Simulation summary

formula	symmetry	case	measured	theory	remark	result
galena (lead sulfide)	Fm-3m	(001) face, 11.9 Å film	-	LDA	doubtful: it includes the strain energy of another functional's geometry	surface formation energy 0.30 J/m2
Ba2BiTaO6	C2/m	(010) surface, 9.1 Å film	Ba2BiTaO6 (R-3): band gap = 3.2 eV (film, 40 nm, optical absorption)	r2SCAN	-	calculated Eg (direct) 1.131 eV
(110)-oriented Ta2NbRu3 surface	P4/mmm	8.6 Å film	-	PBE	-	electronic density of states near the Fermi level (within about 0.2 eV) 0.624 states/eV per atom
(10-10)-oriented SrCa2F6 surface	P-3m1	6.8 Å film	-	r2SCAN	-	ionization potential 7.89 eV
(11-20)-oriented GdInN2 surface	R-3m	7.0 Å film	-	PBE	-	electron work function 3.56 eV
YScCl6	R3	-	-	PET-OMAD-S+D3(BJ) (machine-learned potential)	-	Voigt–Reuss–Hill shear modulus 8.06 GPa; E_Hill 20.60 GPa; elastic stiffness constant C11 35.31 GPa; elastic stiffness constant C12 17.02 GPa; elastic stiffness constant C13 4.57 GPa; elastic stiffness constant C33 23.30 GPa
Cd2Hg3Se2Te3	Cm	(010) surface, 4.6 Å film	-	HSEsol	-	EA 3.63 eV
ordered W0.75Mo0.25STe	P3m1	neutral vacancy on the Te sublattice (V_Te) (site 2 of 4), 36-atom cell, from the pure elements	-	r2SCAN	doubtful: it includes the strain energy of another functional's geometry	defect formation energy 1.50 eV